{"compound": "cubic nickel diphosphide", "method": "r²SCAN", "mean atomic volume [Å³/atom]": 13.4, "experimental value": "NiP2 (C2/c): volume 14.59 Å³/atom (diffraction)"}
{"compound": "Y4Cu2Te3 (yttrium copper telluride)", "space_group": "#164", "system": "(01-13)-oriented surface", "method": "r²SCAN", "work function φ [eV]": 3.05}
{"compound": "Li2La8Si6O25", "space_group": "#143", "method": "r²SCAN", "energy gain upon hole self-trapping [eV]": 0.89, "depth of the hole polaron level [eV]": 2.42}
{"compound": "Ac2Ti3O9 (actinium titanium oxide)", "space_group": "#164", "method": "r²SCAN", "shear modulus of elasticity [GPa]": 109, "Young's modulus of elasticity [GPa]": 276}
{"compound": "YCo5", "space_group": "P6/mmm", "method": "r²SCAN", "magnetization M [μ_B/atom]": 1.32, "experimental value": "saturation moment per atom 1.37 μB (CaCu5 type, 1.4 K)"}
{"compound": "V6TcRu", "space_group": "I4/mmm", "system": "(213) surface", "method": "r²SCAN", "surface energy σ [J/m^2]": 3.37}
{"compound": "Ag7(SeO3)4", "space_group": "#1", "method": "r²SCAN", "K0 [GPa]": 46}
{"compound": "TiBeSi", "space_group": "P63/mmc", "system": "(11-28) surface", "method": "r²SCAN", "work function φ [eV]": 4.45}